- orthorhombic barium zirconium tin oxide Ba$_3$Zr$_2$SnO$_9$ in Cmmm: GGA-PBE volume 14.9 Å³ per atom
- tetragonal intermetallic BaMnZn$_2$ in P4/mmm, magnetic ordering: ferromagnetic: GGA-PBEsol volume 20.3 Å³ per atom
- rhombohedral bismuth iron aluminum oxide Bi$_2$FeAlO$_6$ in R-3, +2% (0001) biaxial strain: SevenNet-l3i5 (machine-learned potential) volume 12.3 Å³ per atom
- rock-salt CaS in Fm-3m, pressurized to 0.5 GPa: GGA-PBEsol volume 22.1 Å³ per atom; vs measured: CaS (Fm-3m) at ambient pressure: volume 23.03 Å³/atom (diffraction)
- double perovskite Cs$_2$AgInF$_6$ in Fm-3m: GGA-PBEsol volume 18.3 Å³ per atom
- cooperite (PtS): GFN1-xTB (tight binding) (remark: doubtful: it relaxed to a cell whose proportions differ from the given one's by over 8%) volume 18.6 Å³ per atom; vs measured: volume 18.36 Å³/atom (diffraction)
- rhombohedral zinc platinum fluoride ZnPtF$_6$ in R-3m: GGA-PBE volume 19.5 Å³ per atom; vs measured: ZnPtF6 (R-3): volume 12.37 Å³/atom (diffraction)
- HfTa2Nb4N7 in Cm, +1% biaxial strain in the (001) plane: r²SCAN volume 11.2 Å³ per atom